Simulation summary

| compound | space group | system | method | remark | result | measured |
|---|---|---|---|---|---|---|
| LiMg3Ga3Te8 | P-4 | - | r2SCAN | - | theoretical density 4.51 g/cm³; formation energy with respect to competing phases 10 meV per atom; atomization energy per atom 2.98 eV/atom | - |
| ScTi4N4 | C2/m | - | r2SCAN | - | bulk modulus K 225 GPa | - |
| La3AsTe3 | P2_13 | (100) facet | r2SCAN | - | H2 adsorption energy ΔE_ads in the molecular state from r2SCAN -0.17 eV | - |
| SrLa3Sb2 | P4/nmm | - | r2SCAN+rVV10 | the magnetic order is undecided | largest atomic magnetic moment 0.28 μ_B; saturation magnetization 0.09 T; unsigned degree of spin polarisation at EF 21 %; energetic preference for ferromagnetism over the lowest-lying alternative ordering 0.0 meV per magnetic atom | - |
| MoB2O6 | Pbcm | - | r2SCAN+U+rVV10 | - | E_form -2.2 eV/atom | - |
| GaTi3N3 | P4/nmm | - | r2SCAN | - | E_form -1.5 eV/atom | - |
| HfAl4C4 | P-3m1 | - | r2SCAN | - | E_form -0.4 eV/atom | - |
| NiAs-type barium oxide | P6_3/mmc | - | PBEsol | - | theoretical density 6.41 g/cm³; formation energy with respect to competing phases -460 meV per atom | BaO (halite, Fm-3m): density = 6.09 g/cm³ (calculated from molar volume) |
| Sr4Bi3Mn7AlO24 | R3 | - | HSE06 | - | theoretical density 6.82 g/cm³; formation energy with respect to competing phases 115 meV per atom | - |
| KBaScWO6 | F-43m | (110) facet | r2SCAN | - | surface energy per unit area 1.2 J m⁻² | - |
| Sr2MgH2S2 | I4/mmm | - | HSE06 | - | computed energy gap 3.7 eV | - |
| Mo4RuPd3 | P4mm | - | PBEsol | - | E_form 0.0 eV/atom | - |
| kotoite-type cobalt orthoborate | - | - | r2SCAN+U | - | theoretical density 4.66 g/cm³; formation energy with respect to competing phases 9 meV per atom | - |
| Bi9AuNb4W4O36 | Pm | - | r2SCAN | - | E_form -2.0 eV/atom | - |
| spinel trinickel tetraselenide | - | - | r2SCAN | - | theoretical density 6.64 g/cm³; formation energy with respect to competing phases -28 meV per atom; atomization energy per atom 3.81 eV/atom; total density of states (TDOS) at EF 0.51 per eV per atom | density = 6.65 g/cm³ (trüstedtite) |
| Rb12Zn17SnS24 | C2 | - | r2SCAN | - | shear modulus G 15 GPa; E-modulus 39 GPa | - |
| NbRuSi2 | Pbam | - | r2SCAN | - | magnetic moment per atom 0.0 μ_B/atom | - |
| Sc10C5Sb4HF | P3m1 | - | r2SCAN | - | magnetic moment per atom 0.0 μ_B/atom | - |
| copper molybdate-III | P-1 | - | r2SCAN | - | bulk modulus K 105 GPa | bulk modulus = 62 GPa (γ, second-order Birch-Murnaghan fit, B' fixed at 4, high-pressure powder XRD) |
| As2S9 | P321 | - | r2SCAN+rVV10 | - | E_form 0.0 eV/atom | - |
| garnet-type Li3La3Te2O12 | - | - | HSE06 | - | computed lowest direct bandgap 5.11 eV; theoretical density 5.70 g/cm³; formation energy with respect to competing phases -32 meV per atom | - |
| HfZrAgH3 | P4/nmm | (103) surface | r2SCAN | - | workfunction 4.1 eV | - |
| BaSrCdTe3 | Pnma | - | r2SCAN+rVV10 | - | magnetic moment per atom 0.0 μ_B/atom | - |
| Ga2SiS2 | R3m | - | r2SCAN+D4 | - | E_form -0.6 eV/atom | - |
| BiAuO3 | Pnma | - | HSE06+D3 | - | magnetic moment per atom 0.0 μ_B/atom | - |
| CuGaGeS4 | I-4 | - | HSE06 | - | magnetic moment per atom 0.0 μ_B/atom | - |
| Cu16HgIn8Al8S31 | P1 | - | r2SCANh | - | computed energy gap 1.2 eV | - |
| BaSnGe3O9 | P-6c2 | - | r2SCAN | - | mean atomic volume 15 Å³/atom | volume = 15.04 Å³/atom (diffraction) |
| CuNi15Th16N32 | I4/m | neutral N vacancy, N-rich | r2SCAN | - | formation energy E_f 0.4 eV | - |
| In8W7Se15S7 | R3 | - | r2SCAN | - | magnetic moment per atom 0.0 μ_B/atom | - |
| NaSb4I12Br7Cl24 | P1 | - | HSE06 | - | computed energy gap 1.2 eV | - |
| famatinite-type Ga0.75Al0.25As | - | start: r²SCAN | GW (G₀W₀@r2SCAN) | - | computed energy gap 1.8 eV | Ga0.75Al0.25As (alloy, F-43m): band gap = 1.81 eV (film, 300 K, direct, reflectivity) |